Calculated properties

Within r2SCAN-L, monoclinic Ag2HgSSe3Si (space group Cm) is found to have a volume of 25.1 Å³ per atom.
Within MACE-MPA-0 (machine-learned potential), rhombohedral BiI6InRb2 (space group R3) is found to have a volume of 50.8 Å³ per atom.
Within DFT (PBEsol), rhombohedral GeNTi2 (space group R-3m) is found to have a volume of 12.7 Å³ per atom.
Within DFT (PBEsol), MnFe3Ni12 (space group P4/mmm) (+1% uniaxial strain along [110]) is found to have a volume of 10.7 Å³ per atom.
Within SG4, tetragonal Br2HIn (space group I4/mcm) (remark: doubtful: it relaxed to a cell whose proportions differ from the given one's by over 8%) is found to have a volume of 25.8 Å³ per atom.
trigonal GaInO6W (space group P-31c) (uniaxial strain ∥ [0001]: -0.5%) was studied in PET-MAD-S 1.6 (machine-learned potential), where its volume equals 11.3 Å³ per atom.
monoclinic C18H12N2O2 (space group C2) was studied in rVV10, where its volume equals 9.8 Å³ per atom.
monoclinic CaCuMg5Zn (space group C2/m) was studied in MACE-MPA-0 (machine-learned potential), where its volume equals 22.6 Å³ per atom.
Mn3Co5 (space group Pmm2) (+4.5% biaxial strain in the (001) plane) was studied in PET-OMat-S (machine-learned potential), where its volume equals 11.2 Å³ per atom.
Within PET-OMat-S (machine-learned potential), Sn2Cd3Te5 (space group R-3m) is found to have a volume of 30.4 Å³ per atom.
monoclinic HgSSe2Te3Zn5 (space group Pm) was studied in r2SCAN meta-GGA, where its volume equals 26.0 Å³ per atom.
tetragonal Hg3S2Se (space group I-4m2) was studied in r2SCAN meta-GGA, where its volume equals 27.3 Å³ per atom.
Within DFT (PBEsol), orthorhombic CHf3N2Nb (space group Imm2) (uniaxial strain ∥ [001]: +1%) is found to have a volume of 13.0 Å³ per atom.
C26H12F2N2O4 (space group P21/c) (at 2 GPa) was studied in r2SCAN+D3(BJ)-ATM, where its volume equals 9.1 Å³ per atom. Experiment gives C26H12F2N2O4 (P21/c) at ambient pressure a volume of 10.64 Å³/atom (295 K, diffraction).
orthorhombic Cu5NiRh2 (space group Pmmm) was studied in PET-OMat-S (machine-learned potential), where its volume equals 12.4 Å³ per atom.
Within EAM (force field), Fe3Ni2 (space group P4/mmm) (+0.8% uniaxial strain along [100]) is found to have a volume of 10.6 Å³ per atom.
monoclinic Ge5Se7 (space group C2/m) was studied in r2SCAN meta-GGA, where its volume equals 24.3 Å³ per atom.
VW2Si6 (space group Immm) (at 16 GPa) was studied in PET-OMAD-S (machine-learned potential), where its volume equals 12.2 Å³ per atom.
orthorhombic Na3O4P (space group Pnma) was studied in DFT (PBEsol), where its volume equals 13.9 Å³ per atom.
EuGe2-type BaSi2 (uniaxial strain ∥ [11-20]: -1.6%) was studied in SevenNet-l3i5 (machine-learned potential), where its volume equals 25.8 Å³ per atom. When unstrained BaSi2 (P-3m1) is measured, the volume is 25.20 Å³/atom (diffraction).
Within r2SCAN meta-GGA, rhombohedral La2O6RuSr (space group R-3) is found to have a volume of 14.8 Å³ per atom.
tetragonal SrTiO3 (space group I4/mcm) (at 3 GPa) was studied in DFT (PBEsol), where its volume equals 11.6 Å³ per atom. When SrTiO3 (I4/mcm) at ambient pressure is measured, the volume is 11.84 Å³/atom (diffraction).
Within r2SCAN meta-GGA, monoclinic AsBa2Bi2Ca2PZn2 (space group Cm) is found to have a volume of 29.5 Å³ per atom.
Within DFT (PBEsol), Cs2InBiI6 (space group R-3) is found to have a volume of 47.0 Å³ per atom.